At the vdW-DF-C09 level, Sr2TiSnO6 (I4/m, no. 87) (uniaxial [110] strain of +3%) shows a V/N of 12.8 Å3/atom.

According to PBEsol, ordered PtNiGe0.25Si1.75 (Pm, no. 6) has a DOS within ~0.4 eV of E_F of 0.310 states/eV per atom.

At the PET-OMAD-S (machine-learned potential) level, NaCsTe (P4/nmm, no. 129) (remark: without LO-TO splitting) shows an ω_max(Γ) of 175 1/cm.

According to PBEsol, CaPbTi2O6 (P4mm, no. 99) (uniaxial [110] strain of +2.4%) (remark: doubtful) has a conduction-band effective mass of 0.69 m_0.

According to PBE, hcp Zn (P6_3/mmc, no. 194) (at 5 GPa) (remark: doubtful) has an average band velocity magnitude at E_F of 14.73 10⁵ m/s.

According to PBEsol, Cs2CdPbH6 (Fm-3m) has a V/N of 17.0 Å3/atom.

At the LDA level, Pb3GeO4 (Cm, no. 8) (at 3 GPa) shows a conduction-band effective mass of 0.28 m_0.

At the PBEsol level, ordered Hf0.5Ti0.5Si (Amm2, no. 38) (same cell size and shape as HfTiGe2) shows a DOS within ~0.2 eV of E_F of 0.521 states/eV per atom and an average band velocity magnitude at E_F of 3.922 10⁵ m/s.

According to PBE, CdSnO3 (R32) (+1% biaxial strain in the (11-20) plane) has a V/N of 13.6 Å3/atom.

According to PBE+U, Sr7FeIr2O12 (R32) has an a-axis lattice constant of 9.797 Å and a length of lattice vector c of 11.59 Å.

At the PBEsol level, CrNbN2 (P-6m2, no. 187) (FM ordering) shows a formation energy of -0.89 eV per atom.

At the PBE level, Mg3Hg2ZnS6 (P3m1, no. 156) shows a conduction-band effective mass of 0.16 m_0.

At the PBE+D3(BJ) level, HfVSe4 (P2/m) (on the lattice of HfTaSe4) shows a DOS within ~0.2 eV of E_F of 0.469 states/eV per atom, a spin polarisation in the vicinity of the Fermi level of 74.83 %, a maximum local spin moment of 1.252 μB, a direction-averaged Drude plasma frequency of 1.986 eV and a mean ρ_0 × λ over crystal directions of 43.59 10⁻¹⁶ Ω m².

At the PBE level, ordered Ba0.5Ca0.5Si2 (P2/m, no. 10) (uniaxial [010] strain of +2%) shows an a-axis lattice constant of 5.182 Å, a unit-cell parameter b of 4.083 Å, a length of lattice vector c of 6.820 Å, a density of 3.336 g/cm^3, a ⟨d_NN⟩ of 2.660 Å and a shortest Si–neighbor distance in the first coordination shell of 2.392 Å.

According to HSE06@PBE, Ca2HfSnO6 (Pmm2, no. 25) has a theoretical lowest direct band-gap energy E_dir of 4.980 eV.

At the r2SCAN level, W2MoGe3Si3 (I4mm, no. 107) (under biaxial strain of -2% in the (001) plane) shows a strain component in the direction normal to (001) of 0.883 %.

According to WC, MnSe (P63/mmc) has a V/N of 18.6 Å3/atom. Measurements on MnSe (P63mc) find a volume of 24.70 Å³/atom (diffraction).

At the PBE+D3(BJ) level, ordered W0.25Mo0.75S1.75Se0.25 (P3m1, no. 156) (under biaxial strain of +1% in the (0001) plane) shows an a-axis lattice constant of 3.197 Å, a length of lattice vector c of 24.28 Å, a density of 5.987 g/cm^3, a ⟨d_NN⟩ of 2.419 Å, a shortest Mo–neighbor distance in the first coordination shell of 2.401 Å and a distance from molybdenum to the furthest atom in its first coordination sphere of 2.519 Å.

According to r2SCAN, FeCoAl2 (Fm-3m, no. 225) has a formation energy of -0.34 eV per atom.

According to PBE+D3(BJ), TiSn2S6 (P-3m1, no. 164) (under biaxial strain of +0.8% in the (0001) plane) has a hole effective mass (harmonic mean over directions) of 0.868 m_0, an E(ε) − E(0) of 1.214 meV atom⁻¹ and a mean in-plane stress σ_∥ (positive = tensile) of 1.224 GPa.

At the SevenNet-0 (machine-learned potential) level, HfZr2SiO8 (Amm2) shows a lowest optical-branch frequency at the BZ center (negative for an imaginary mode) of -55.19 1/cm.

At the PBE level, HfSi2O6 (C222, no. 21) (at 4 GPa) shows a theoretical band-gap energy of 5.00 eV.

According to PBEsol, YScGaN3 (P3m1, no. 156) has a θ_D from the mean sound velocity of 547.7 K.

According to PBEsol, spinel CdAl2O4 (Fd-3m) (+1.6% uniaxial strain along [001], other dimensions held) has a conduction-band effective mass of 0.29 m_0.